Computed values

| crystal | symmetry | system | observed | theory | remark | result |
|---|---|---|---|---|---|---|
| Y2CuGa | Fm-3m | - | - | WC | - | density of electronic states g(E) within roughly 0.2 eV on either side of the Fermi level 0.791 states/eV per atom; mean Fermi velocity ⟨vF⟩ 2.396 10⁵ m/s |
| tetragonal Al1 As2 Ga2 P1 | I-4m2, tetragonal | - | - | B3PW91 | - | calculated VBM–CBM gap 2.46 eV |
| monoclinic Cs4 H4 S1 Se3 | Cm, monoclinic | - | - | GGA-PBEsol | - | formation enthalpy -0.74 eV atom⁻¹ |
| tetragonal Ga3 La1 Sc2 | P4/mmm, tetragonal | - | - | GGA-PBEsol | - | elastic stiffness constant C33 109.8 GPa; elastic stiffness constant C44 64.10 GPa; νH 0.284 |
| tetragonal P3 Y2 Zr1 | I4/mmm, tetragonal | +0.5% biaxial strain in the (001) plane | - | r²SCAN | - | lowest optical phonon frequency at Γ (imaginary shown as negative) 106.2 cm-1 |
| Ru5Ge2Si3 | P4/mmm | - | - | HSE | doubtful: it includes the strain energy of another functional's geometry | formation enthalpy -0.66 eV atom⁻¹ |
| tetragonal K1 O1 | P4_2/mnm, tetragonal | - | - | HSE06+BSE | - | binding energy of the lowest Q = 0 exciton 2.408 eV |
| monoclinic Au2 Pt1 | C2/m, monoclinic | - | - | r2SCAN+SOC | - | density of electronic states g(E) within roughly 0.2 eV on either side of the Fermi level 0.485 states/eV per atom |
| cubic Ga1 Mg1 Pd2 | Fm-3m, cubic | - | - | LDA | - | compression modulus 153 GPa |
| monoclinic Br1 Cu1 Ga2 S3 | Cm, monoclinic | - | - | r²SCAN | doubtful | orientationally averaged electronic relative permittivity εr,∞ 5.810; long-wavelength refractive index n∞ averaged over polarisation directions 2.410 |
| rhombohedral B1 Cl2 K1 Se3 Zn2 | R32, rhombohedral | - | - | r2SCAN+D3(BJ)-ATM | - | calculated VBM–CBM gap 2.83 eV |
| tetragonal Cu2 In1 Rh1 | P4/mmm, tetragonal | - | - | LDA | - | lowest optical phonon frequency at Γ (imaginary shown as negative) 128.7 cm-1 |
| tetragonal S1 Te1 Zn2 | P-4m2, tetragonal | - | - | r²SCAN | - | length of lattice vector a 4.080 Å; lattice constant c 5.724 Å; density ρ 5.061 g/cm3; avg. NN distance rNN 2.446 Å; distance from sulfur to the closest atom in its first coordination shell 2.395 Å; distance from S to its farthest first-shell neighbor 2.395 Å |
| tetragonal Co2 Si2 Ti1 | I4/mmm, tetragonal | on the lattice of Co2HfSi2 | - | LDA | - | density of electronic states g(E) within roughly 0.2 eV on either side of the Fermi level 0.599 states/eV per atom |
| tetragonal Sb2 V1 | I4/mcm, tetragonal | - | volume = 20.18 Å³/atom (293 K, diffraction) | MS-B86bl | - | volume 19.8 Å³ per atom |
| 2H-WSe2 | - | at 1.5 GPa | WSe2 (P63/mmc): hole mobility = 178 cm²/(V s) (4.3e+16 carriers per cm³, in the basal plane, 295 K, Hall mobility, van der Pauw Hall effect); WSe2 (P63/mmc) at ambient pressure: hole mobility = 80 cm²/(V s) | PBEsol on HSE06 bands+SOC | - | directionally averaged hole mobility at 300 K 555.6 cm²/(V s); mobility of holes parallel to the basal plane at T = 300 K 651.2 cm²/(V s); 300 K hole mobility along the crystallographic c axis 364.4 cm²/(V s) |
| HfPbGe2O8 | Cmm2 | - | - | LDA | - | harmonic mean of the directional hole effective masses 1.741 m_0 |
| tetragonal Au2 Pt3 Rh3 Zn4 | I4/mmm, tetragonal | -0.8% uniaxial strain along [001] | - | r²SCAN | - | volume 14.5 Å³ per atom |
| hexagonal Ba1 Pt1 Zn1 | P6_3/mmc, hexagonal | - | - | r2SCAN-L | - | formation enthalpy -0.76 eV atom⁻¹ |
| hexagonal Al3 In2 Pd1 Y3 | P-62m, hexagonal | - | - | SCAN | - | calculated VBM–CBM gap 0.00 eV |
| monoclinic As2 Cs2 Li1 Na3 | Pm, monoclinic | - | - | WC | doubtful: the gap is so narrow that the bands may be inverted | harmonic mean of the directional hole effective masses 0.924 m_0 |
| BClBrI | P21/m | at 2 GPa | - | SCAN+rVV10 | - | calculated minimum direct band gap 3.379 eV |
| hexagonal Mg2 Y1 | P6/mmm, hexagonal | - | - | r²SCAN | - | ρ(300 K) 19.9 μΩ·cm |
| monoclinic Be1 Cu2 S3 Se1 Si1 | Cm, monoclinic | - | - | GGA-PBEsol | - | harmonic mean of the directional hole effective masses 0.484 m_0; Voigt–Reuss–Hill shear modulus 40.91 GPa; Young's modulus (Voigt–Reuss–Hill average) 106.8 GPa; νH 0.306; longitudinal wave velocity of the polycrystalline aggregate 5.939 km s⁻¹ |